{"formula": "Mo₃S₄Se₂", "sg": "Cm", "xc": "GFN1-xTB (tight binding)", "remark": "doubtful: it relaxed to a cell whose proportions differ from the given one's by over 8%", "calculated band gap [eV]": 1.1}
{"formula": "C₁₀H₈FNO₂S", "sg": "P-1", "xc": "mBEEF", "calculated band gap [eV]": 4.4}
{"formula": "Ti₂InN", "sg": "P6₃/mmc", "case": "(0001) in-plane biaxial strain of +3%, no out-of-plane cell relaxation", "xc": "MS-PBEl", "calculated band gap [eV]": 0.0, "measured": "unstrained Ti2InN (Cr2AlC type, P63/mmc): band gap 0 eV (a metal, no gap)"}
{"formula": "CaGaNO", "sg": "Pca2₁", "xc": "DFT-HSE06", "calculated band gap [eV]": 3.1}
{"formula": "Nb", "sg": "Pm-3n", "xc": "vdW-DF3-opt1", "calculated band gap [eV]": 0.0, "measured": "Nb (Im-3m): band gap 0 eV (a metal, no gap)"}
{"formula": "ordered W₀.₅Mo₀.₅S₂", "sg": "P-6m2", "xc": "HSE12s", "calculated band gap [eV]": 1.4, "measured": "W0.5Mo0.5S2 (alloy, P63/mmc): band gap 1.4 eV (photoluminescence at ambient conditions)"}
{"formula": "Sb₄Te₃", "sg": "R-3m", "case": "(0001) in-plane biaxial strain of -2.25%, no out-of-plane cell relaxation", "xc": "HSE06+D3(BJ)", "calculated band gap [eV]": 0.0}
{"formula": "Ca₃Hf₂Se₇", "sg": "I4/mmm", "xc": "MVS", "calculated band gap [eV]": 0.4}
{"formula": "BaCaBiBr", "sg": "R-3m", "xc": "DD-r²SCANH", "calculated band gap [eV]": 3.0}
{"formula": "TaMn₂B", "sg": "Cmcm", "xc": "DFT-PBEsol", "calculated band gap [eV]": 0.0}
{"formula": "PbCdSn₂Se₄", "sg": "Cmmm", "xc": "DFT-HSE06", "calculated band gap [eV]": 0.0}
{"formula": "ordered Ba₀.₅Sr₀.₅O", "sg": "P-3m1", "xc": "r²SCAN+rVV10", "calculated band gap [eV]": 3.0}
{"formula": "Ca₂Cd₃Cu₂", "sg": "C2/m", "case": "+1.6% isotropic strain within the (001) plane", "xc": "DFT-r2SCAN", "calculated band gap [eV]": 0.0}
{"formula": "iridium dinitride", "sg": "P2₁/c", "xc": "HSEsol", "calculated band gap [eV]": 1.1}
{"formula": "LiAgAl₂Sn₂Se₈", "sg": "Imm2", "case": "ε_[001] = +0.5%, uniaxial", "xc": "DFT-HSE06", "calculated band gap [eV]": 0.8}
{"formula": "molybdic anhydride", "sg": "Cmcm", "case": "ε_[100] = +2%, uniaxial", "xc": "MVS", "calculated band gap [eV]": 0.4, "measured": "unstrained MoO3 (Pnma): band gap 2.9 eV"}